Computed values

indium gallium aluminum arsenide InGa2Al2As5 [I-4m2], -3% uniaxial strain along [110] by HSE06 -> min. optical phonon freq. at Γ (imag. as negative) 53.61 cm-1
potassium sodium silver oxide K2NaAgO2 [P-4m2] by r2SCAN -> maximum phonon frequency at Γ (simulation cell) 331.7 cm-1, formation energy referenced to the P4/nmm phases of KNaO and KAgO 6.124 meV atom⁻¹
SrZnGa2O5 [C2] by r2SCAN -> ρ 5.370 g/cm^3, ⟨dNN⟩ 1.918 Å, lattice parameter a 7.118 Å, cell length b 10.24 Å, cell length c 3.246 Å, angle between the a and c axes of the conventional cell 103.2 degrees
tantalum selenide TaSe2 [R-3m], +3% biaxial strain in the (0001) plane by r2SCAN+D3(BJ) -> min. optical phonon freq. at Γ (imag. as negative) 142.4 cm-1
manganese ruthenium rhodium germanide MnRuRhGe [F-43m] by PBEsol -> min. optical phonon freq. at Γ (imag. as negative) 191.7 cm-1
monoclinic Cu2SiS3 [Cc], +5.4% shear strain between [010] and [100] by HSE06 -> ⟨dNN⟩ 2.178 Å, shortest S–neighbor distance in the first coordination shell 2.085 Å, distance from sulfur to the furthest atom in its first coordination sphere 2.409 Å
Zr2TaIr intermetallic [P4_2/mmc], on the lattice of Ti2TaIr by HSEsol -> electronic density of states near the Fermi level (within about 0.2 eV) 0.615 states/eV per atom
BaAgF6 [R-3m] by PBEsol -> lattice parameter a 7.530 Å, cell length c 7.132 Å, ρ 5.109 g/cm^3, ⟨dNN⟩ 2.082 Å
Pt8NiPd [P4/m], +1.6% biaxial strain in the (001) plane by r2SCAN -> volume per atom 15.0 Å³/atom
Nb2RuMo intermetallic [Pmmm] by r2SCAN (remark: without LO-TO splitting) -> highest Γ-point phonon frequency 270 cm-1
Heusler Co2MnGa, +3% uniaxial strain along [111] by WC -> magnetic moment 1.03 μB/atom [experiment: unstrained Co2MnGa (L21 full Heusler (Cu2MnAl type), Fm-3m): saturation moment per atom 1.012 μB (magnetometry)]
Zr2CAs [R3m] by rVV10 -> electronic density of states near the Fermi level (within about 0.2 eV) 0.692 states/eV per atom, mean carrier speed at the Fermi energy 3.365 10⁵ m/s
Hg4Se3Te [R3m] by PBEsol (remark: without LO-TO splitting) -> highest Γ-point phonon frequency 172 cm-1
scheelite LaNbO4, -1.5% uniaxial strain along [001] by PBEsol -> calculated lowest direct bandgap 4.221 eV [experiment: LaNbO4 (C2/c): optical gap 4.35 eV (from a fit that allows for excitons, at an unstated temperature, by diffuse reflectance, on a powder)]
LaZr2Ir2 intermetallic [I4/mmm] by r2SCAN -> c-axis resistivity–mean free path product 21.38 10⁻¹⁶ Ω m²
scheelite-type BaWO4 [I4_1/a] by PBEsol -> bulk modulus B 63 GPa [experiment: bulk modulus 52 GPa (scheelite, 300 K, powder x-ray diffraction under pressure)]
zirconium silicide ZrSi2 [Cmcm], -3% biaxial strain in the (001) plane by PET-OMat-S (machine-learned potential) -> volume per atom 16.2 Å³/atom [experiment: unstrained ZrSi2 (Cmcm): volume 16.79 Å³/atom (diffraction)]
CoAl intermetallic [P2_13] by HSE06 -> heat of formation -0.24 eV atom⁻¹ [experiment: CoAl (Pm-3m): formation enthalpy -108 kJ/mol (give or take 0.03, by calorimetry, though another measurement gave -0.694 eV)]
La4SiSeS2 [P2/m] by PET-OMat-S (machine-learned potential) -> volume per atom 27.5 Å³/atom
strontium aluminum niobium oxide Sr2AlNbO6 [I4/m] by PBEsol -> lattice parameter a 5.486 Å, cell length c 7.774 Å, ρ 5.551 g/cm^3, ⟨dNN⟩ 2.068 Å
TaSiC2 [P63mc] by AM05 -> electronic density of states near the Fermi level (within about 0.2 eV) 0.354 states/eV per atom
rhombohedral Al4C3 by r2SCAN -> volume per atom 11.5 Å³/atom [experiment: volume 11.42 Å³/atom (diffraction)]
Mg2CdZnTe4 [P-4m2], +1% biaxial strain in the (110) plane by r2SCAN (remark: without LO-TO splitting) -> highest Γ-point phonon frequency 290 cm-1
Pd6CuAu2Zn3 intermetallic [Cmmm], at 10 GPa by vdW-DF2 -> electronic density of states near the Fermi level (within about 0.4 eV) 0.274 states/eV per atom